Computed values

With DFT (PBEsol), we obtain for a MgCuO2(100) slab (Pmn2_1) (5.0 Å film) a mean distance to the closest neighbouring atom of 1.878 angstrom, a slab thickness d between the centres of the outermost atoms of 3.341 angstrom and a minimum interatomic distance of 1.831 angstrom.
Calculations on AuH4CoO4 (P-1) with rVV10 yield a mean atomic volume of 10.0 Å^3/atom.
With DFT (PBE), we obtain for a Li2GaAlO4(010) slab (C2/m) (7.2 Å film) a surface energy of 1.65 J/m2.
With r2SCAN meta-GGA, we obtain for SnWS2TeSe (P3m1) a density of states within about 0.4 eV of the Fermi energy of 0.186 states/eV per atom.
With r2SCAN meta-GGA, we obtain for a Si substitutional on Ge (site 1 of 2) in LiGe (I4_1/amd) (16.7% Si) a density of states within about 0.4 eV of the Fermi energy of 0.202 states/eV per atom.
Calculations on a Si substitutional in C (Fd-3m) (1 in 32) with rSCAN yield a computed widest gap in the density of states around EF of 3.986 eV and a computed E_LUMO − E_HOMO of 3.986 eV. Experiment gives undoped C (diamond, Fd-3m) a band gap of 5.47 eV.
With DFT (PBEsol), we obtain for a Ta substitutional on Ti in rock salt TiC (Fm-3m) (1 in 16) a density of states within about 0.4 eV of the Fermi energy of 0.172 states/eV per atom.
Calculations on a neutral As-on-Sb antisite defect (site 4 of 5) in In3Al3AsSb5 (Pm) (24-atom cell) with DFT (PBEsol) yield an average outward movement of the atoms coordinating the defect site of -0.120 angstrom and a maximum host-atom displacement of 0.144 angstrom.